Calculated properties

Formula  Symmetry  System  measured  Method  Remark  Result
PtZrSSe₃  -  ultrathin sheet, biaxial strain ε_∥ = -0.75%  -  DFT (PBE)  doubtful  electron affinity (EA) 4.8 eV
WMo₃S₈  -  ultrathin sheet, uniaxial Δa/a_0 = +4.5% at fixed transverse dimensions, with a the shortest lattice vector  -  HSE06@PBE  -  electron affinity (EA) 4.2 eV
CuInSn2O6  Amm2  -  -  SevenNet-0 (machine-learned potential)  -  volume per atom 14 Å^3/atom
β-niobium subnitride  -  -  -  r2SCAN meta-GGA  -  near-Fermi-level density of states (DOS, window half-width ≈ 0.2 eV) 0.363 states/eV per atom
hexagonal TaNbW₂Se₈  P-6m2  -  -  PBE+D3(BJ)  without LO-TO splitting  top zone-centre optical mode 314 1/cm
monoclinic Pb₃SeTe₂  C2/m  Immm configuration  -  GFN1-xTB (tight binding)  -  volume per atom 29 Å^3/atom
TlSe-type indium(II) telluride  -  -  a = 8.444, c = 7.136 Å (B37), density 6.29 g/cm³ (298 K)  r2SCAN meta-GGA  -  a 8.600 Å; c-axis lattice parameter 7.211 Å; ρ_calc 6.038 g/cm3; mean nearest-neighbour distance 3.025 Å
orthorhombic Sr₄MnWO₈  Cmmm  -  -  PBE+U  -  a 5.719 Å; unit cell dimension b 12.83 Å; c-axis lattice parameter 5.743 Å
Sn5Sb  Cm  +3.38% shear strain between [010] and [100]  -  DFT (PBE)  -  near-Fermi-level density of states (DOS, window half-width ≈ 0.2 eV) 0.521 states/eV per atom; strain energy 2.084 meV atom⁻¹; τ_shear 0.610 GPa
tetragonal zinc manganese oxide  I4₁/amd  -1.2% strain applied along the [001] axis  -  DFT (PBE)  not the ground state  magnetization M 1.1 μB per atom
trigonal Zr₄S₂Se₃Te₃  P3m1  -  -  rVV10  -  volume per atom 27 Å^3/atom
rhombohedral KNbO3  R3m  +0.8% biaxial strain in the (0001) plane  -  DFT-LDA  -  lowest q = 0 optical phonon frequency ν_opt (minus sign if imaginary) 122.7 1/cm
cubic KCaWNbO₆  F-43m  at 7.5 GPa  -  PET-OMAD-S (machine-learned potential)  -  volume per atom 12 Å^3/atom
cubic BaSrZr₂O₆  Fm-3m  (001) in-plane biaxial strain of -2.4%, no out-of-plane cell relaxation  -  PET-OMAD-S+D3(BJ) (machine-learned potential)  -  strain energy 22.66 meV atom⁻¹; average in-plane stress (tensile positive) -11.45 GPa
Au2PbSb2  Cmcm  -  -  optB88-vdW  -  volume per atom 33 Å^3/atom
monoclinic GeSiN₂O  Cc  (100) biaxial strain, ε = +0.5%  -  DFT (PBE)  -  a 9.193 Å; unit cell dimension b 5.716 Å; c-axis lattice parameter 5.055 Å; ρ_calc 3.619 g/cm3; mean nearest-neighbour distance 1.708 Å; d_min(O–first shell) 1.637 Å
wurtzite lithium chloride  -  -  -  DFT (PBE)  -  lowest q = 0 optical phonon frequency ν_opt (minus sign if imaginary) 73.57 1/cm
orthorhombic ScInTe₂H₂  Pmm2  -  -  SevenNet-l3i5 (machine-learned potential)  doubtful: it relaxed to a cell whose proportions differ from the given one's by over 8%  bulk elastic modulus 49 GPa
trigonal Na₂CuCl₃  P-3m1  -  -  PET-OMAD-S (machine-learned potential)  -  E_f -1.3 eV per atom
trigonal Hg₂Mg₄Se₃Te₃  P3m1  -  -  DFT (PBEsol)  -  volume per atom 30 Å^3/atom
tetragonal Zr₂GeSiS₂  P-4m2  -  -  PET-OMat-S (machine-learned potential)  -  lowest q = 0 optical phonon frequency ν_opt (minus sign if imaginary) 126.5 1/cm
NbAs  I41md  -  volume 17.39 Å³/atom (diffraction)  PET-OMat-S (machine-learned potential)  -  volume per atom 18 Å^3/atom
LaScTa2O8  P2  -  -  rSCAN  doubtful  hole effective mass (harmonic mean over directions) 5.047 m0
GeHf2N4  I-42d  -  -  DFT (PBE)  -  bulk elastic modulus 147 GPa
VFe2Hf  Fm-3m  -  -  DFT (PBE)  -  near-Fermi-level density of states (DOS, window half-width ≈ 0.2 eV) 0.916 states/eV per atom; average Fermi velocity 2.666 10⁵ m/s; spin polarisation of the electronic states near the Fermi level 61.17 %; maximum local spin moment 0.749 μ_B
Nb2AlC MAX phase  P63/mmc  +0.75% biaxial strain in the (0001) plane  -  PET-OMat-S (machine-learned potential)  -  volume per atom 15 Å^3/atom
tetragonal LiBiGe₂O₆  P4/mmm  at 6 GPa  -  r2SCAN meta-GGA  without LO-TO splitting  top zone-centre optical mode 930 1/cm
Gd2Fe21B6  Fm-3m  -  -  PBE+U  -  E_f -0.1 eV per atom
V3As2Se3  P-62m  +3% shear strain between [0001] and [1-100]  -  DFT (PBEsol)  not the ground state  near-Fermi-level density of states (DOS, window half-width ≈ 0.2 eV) 0.777 states/eV per atom; spin polarisation of the electronic states near the Fermi level 39.04 %; maximum local spin moment 0.944 μ_B; strain energy 0.864 meV atom⁻¹; τ_shear 0.569 GPa
cubic perovskite GeTiO₃  -  -  -  DFT (PBE)  -  E_f -2.0 eV per atom
orthorhombic Sc₂PCl  Fmmm  -  -  DFT-LDA  -  lowest q = 0 optical phonon frequency ν_opt (minus sign if imaginary) -62.20 1/cm
tetragonal Ge₂ZrTiO₆  P4mm  -  -  DFT (PBEsol)  -  volume per atom 13 Å^3/atom